First-principles data

| Compound | Symmetry | System | Functional | Remark | Net magnetic moment [μB per atom] | experiment |
|---|---|---|---|---|---|---|
| V3TaO8 | #47 | - | DFT-PBE | - | 0.33 | - |
| LiMn2Te4 | Fd-3m | - | DFT-HSE06 | - | 1.00 | - |
| beta-FeB | Pnma | -1.2% biaxial strain in the (001) plane | DFT-PBE | - | 0.57 | unstrained FeB (Pnma): saturation moment per atom = 0.56 μB (extrapolated to 0 K) |
| MoCs3F6 | #225 | at a pressure of 15 GPa | DFT-PBEsol | - | 0.30 | - |
| C14 Fe2Ta | - | - | SCAN | - | 1.15 | - |
| ReWS2Se2 | #187 | - | DFT (LDA) | - | 0.00 | - |
| VZrS4 | #187 | +0.5% (0001) biaxial strain | PBE+D3(BJ) | - | 0.13 | - |
| VNb3O8 | #12 | - | WC | - | 0.24 | - |
| FeRuBi2O6 | #123 | - | DFT-r2SCAN | - | 0.62 | - |
| KFe2As2 | I4/mmm | - | DFT-PBE | - | 0.35 | - |
| rhombohedral iron(III) fluoride | #167 | - | DFT-PBEsol | - | 0.00 | - |
| Pd2Fe3 | #139 | - | DFT-PBEsol | - | 1.73 | - |
| ScMn2Si2 | Pbcm | - | DFT-PBE | - | 0.59 | - |
| Co3Ir4Ru | #3 | +2.25% shear deformation between [001] and [010] | DFT-PBEsol | - | 0.41 | - |
| cobalt(II) fluoride (CoF2) | #136 | -3.6% (001) biaxial strain, out-of-plane dimension fixed | r2SCAN+rVV10 | - | 0.00 | - |
| CoLaBaO4 | #41 | - | DFT-r2SCAN | - | 0.00 | - |
| NiCrZnO4 | #74 | - | PBE+U | - | 0.57 | - |
| Heusler Co2MnGa | Fm-3m | +1.5% uniaxial strain along [110], other dimensions held | DFT-PBE | - | 1.03 | unstrained Co2MnGa (L21 full Heusler (Cu2MnAl type), Fm-3m): saturation moment per atom = 1.012 μB (magnetometry) |
| NiFe | P4/nmm | - | WC | - | 1.54 | Fe0.5Ni0.5 (alloy, Fm-3m): saturation moment per atom = 1.56 μB (single crystal, 300 K, disordered, volume magnetization) |
| VTiO4 | #113 | +1.5% (001) biaxial strain, out-of-plane dimension fixed | DFT-PBEsol | - | 0.17 | - |
| Mn3Fe13 | #123 | - | PW91 | - | 1.91 | - |
| VHfS4 | #164 | -3.6% (0001) biaxial strain | rev-vdW-DF2 | doubtful | 0.13 | - |
| PdRuFe2 | #47 | - | DFT-PBE | - | 1.19 | - |
| Sr3Ru2O7 | I4/mmm | - | DFT-PBEsol | - | 0.29 | - |
| CuCo2O4 | R3m | +3% uniaxial strain along [0001], other dimensions held | DFT-PBEsol | - | 0.15 | - |
| barium manganite (BaMnO3) | #186 | spin-polarized, FM | PBEsol+U | - | 0.60 | - |
| Co2Mo | #227 | - | DFT-r2SCAN | - | 1.32 | - |
| CuAu-I-type MnPt | - | - | DFT-r2SCAN | not the ground state | 2.28 | - |
| Ni3FeLi2O8 | #166 | +2.25% (0001) biaxial strain | optB88-vdW | - | 0.00 | - |
| eta-Ni6W6C | - | - | DFT-PBE | - | 0.00 | - |
| FeVMnO4 | #15 | - | DFT-r2SCAN | - | 0.29 | - |
| ordered MnSe0.5Te0.5 | #123 | - | DFT-PBE | not the ground state | 2.30 | - |